Computed values

compound, symmetry, case, theory, remark, result, observed
HP-bismuth oxide, -, (10-10) plane strained biaxially by -1.6%, HSE06, -, atomic volume 15.9 A^3/atom, unstrained Bi2O3 (P-421c): volume 16.91 Å³/atom (diffraction)
Nb2ReZn, P4/mmm, -, r2SCAN, without LO-TO splitting, top zone-centre optical mode 235 cm-1, -
Cd5HgS4Te2, P3m1, -, r2SCAN, -, lowest optical phonon frequency at Γ (imaginary shown as negative) 18.95 cm-1, -
PtIr2Cu3, P-6m2, (0001) plane strained biaxially by +2.25%, HSE03, doubtful, strain energy Es 21.22 meV per atom, -
Re3Si4, I4/mmm, -, r2SCAN, -, theoretical density 12.25 g cm⁻³; average distance from each atom to its closest neighbor 2.520 Å; unit-cell edge length a 3.056 Å; length of lattice vector c 19.48 Å; mean distance between the Re site and its first-shell neighbors 2.703 Å, -
Mg2PdAg, Fm-3m, -, BLYP, -, atomic volume 17.9 A^3/atom, -
Pt3Te4Se2, R3, -, rVV10, -, "density of states N(E) averaged over approximately EF ± 0.4 eV 0.386 states/eV per atom; shear modulus (VRH average) 28.94 GPa; E_VRH 73.87 GPa; frequency of the highest optical mode at Γ in the computed cell 170.0 cm-1; E_mix (ref. PtSe2 and PtTe2, both P-3m1) 11.52 meV per atom; Poisson's ratio (Hill) 0.276", -
A15 iron, -, -, PBEsol, -, density of states N(E) averaged over approximately EF ± 0.4 eV 1.341 states/eV per atom; spin polarization ratio near the Fermi energy 41.85 %; frequency of the highest optical mode at Γ in the computed cell 370.7 cm-1; maximum spin magnetic moment on a single atom 2.131 μB, "Fe (fcc, Fm-3m): ordered moment 0.7 μB (for Fe, metastable fcc phase)"
Al3B2P4Sb, R3m, lattice parameters set to Al3B2As4Sb values, HSE06, -, density of states N(E) averaged over approximately EF ± 0.2 eV 0.078 states/eV per atom, -
Ag3Ga2, P-3m1, -, r2SCAN, -, formation enthalpy 0.05 eV per atom, -
SrNiF6, R-3m, at 4 GPa, PBEsol, -, lowest optical phonon frequency at Γ (imaginary shown as negative) -69.00 cm-1, -
Ba2Ga2TaNbO10, P-1, -, MACE-MPA-0 (machine-learned potential), -, Debye temperature from elastic constants 366.2 K, -
Ti3AsN2, P63/mmc, -, HSE06, -, theoretical band gap Eg 0.00 eV, -
VGeSb, I4mm, lattice parameters set to VGeAs values, HSEsol, -, theoretical band gap Eg 0.00 eV, -
NiPt5Cu4Ga2, C2/m, at 12 GPa, r2SCAN, -, longest center-to-vertex distance in the Ni coordination polyhedron 2.679 Å; volumetric change -4.954 %, -
MgCu2GeSe4, I-42m, +3% [001] uniaxial strain, PBEsol, without LO-TO splitting, top zone-centre optical mode 291 cm-1, -
Ti2PdSi2, Immm, -, r2SCAN+SOC, -, density of states N(E) averaged over approximately EF ± 0.2 eV 0.695 states/eV per atom, -
ZrTiRh, P4/nmm, -, HSE06, -, theoretical band gap Eg 0.00 eV, -
Co2NiCu3Zn3Al3, Cmm2, -, PBEsol, -, K0 148 GPa, -
ZrVC, P21/m, -, PET-OMat-S (machine-learned potential), without LO-TO splitting, top zone-centre optical mode 647 cm-1, -
C15 YbCo2, -, (001) plane strained biaxially by +1%, r2SCAN, without LO-TO splitting, top zone-centre optical mode 264 cm-1, -
YCsO2, P63/mmc, -, MS-PBEl, -, theoretical band gap Eg 1.50 eV, -
Pd2PtSn, P4/mmm, -3% biaxial strain in the (001) plane, PBEsol, -, lowest optical phonon frequency at Γ (imaginary shown as negative) 90.93 cm-1, -
Ru2CuZn, P4mm, -, HSE06, -, formation enthalpy 0.00 eV per atom, -
PbAs2O6, P-31m, -, PET-OMat-S (machine-learned potential), -, atomic volume 13.3 A^3/atom, -
BaSrCa2Sn2, Pmn21, -, HSE06, -, theoretical band gap Eg 0.64 eV, -
LaScGa2, P4/mmm, +1% [001] uniaxial strain, r2SCAN, -, unit-cell edge length a 3.539 Å; length of lattice vector c 7.195 Å; theoretical density 5.959 g cm⁻³; average distance from each atom to its closest neighbor 2.999 Å; shortest bond length from La to its first coordination sphere 3.279 Å; longest center-to-vertex distance in the La coordination polyhedron 3.597 Å, -
MgBi2O4, C2/m, -, PBEsol, -, theoretical direct band gap 2.458 eV, -
Ta4NiCo, I422, +1.5% [001] uniaxial strain, r2SCAN, without LO-TO splitting, top zone-centre optical mode 320 cm-1, -
ZrGe5N8, R-3m, -, PET-MAD-S 1.6+D3(BJ) (machine-learned potential), -, atomic volume 10.5 A^3/atom, -
ordered Hf1.5Ti0.5Ge, Fmm2, -, r2SCAN, -, "density of states N(E) averaged over approximately EF ± 0.4 eV 0.438 states/eV per atom; frequency of the highest optical mode at Γ in the computed cell 271.3 cm-1; E_mix (ref. Hf2Ge and Ti2Ge, both I4/mcm) 23.18 meV per atom", -
ordered Sc0.5In0.125Al0.375N, R3m, -, N12, -, effective mass of electrons 0.36 m_e, -